Simulation summary

Compound	Space group	Case	Functional	Volume [Å³/atom]	measured
trigonal Ti3MoAl2	P-3m1	-1.5% uniaxial strain along [0001]	PBEsol	15.5	-
cubic Y2AuMg	Fm-3m	-1% biaxial strain in the (111) plane	PET-OMat-S (machine-learned potential)	24.6	-
TlPbI2Br	Pmmm	at 0.5 GPa	PBEsol	39.6	-
rhombohedral RbIBr2	R-3m	-	HSE06	55.7	-
monoclinic AsCl5	C2/m	at 0.5 GPa	r2SCAN+D3(BJ)	25.3	-
cubic ZrRuCoGa	F-43m	-	LDA	13.9	-
tetragonal Ag3BiSe4	I-42m	-	r2SCAN	28.3	-
tetragonal Ga2Se2Te	I41md	+1% biaxial strain in the (100) plane	PBEsol	28.7	unstrained Ga2Se2Te (I41md): volume 28.26 Å³/atom (diffraction)
trigonal Sn2Re2Se5Te3	P3m1	-	r2SCAN+rVV10	25.2	-
orthorhombic LaTaN2O	Fmmm	-1.5% uniaxial strain along [100]	r2SCAN	13.0	-
orthorhombic Ga2Al3PAs4	Imm2	-	PBEsol	22.3	-
tetragonal CdTeMoO6	P-421m	+1% uniaxial strain along [110]	rVV10	14.5	unstrained CdTeMoO6 (P-421m): volume 14.05 Å³/atom (diffraction)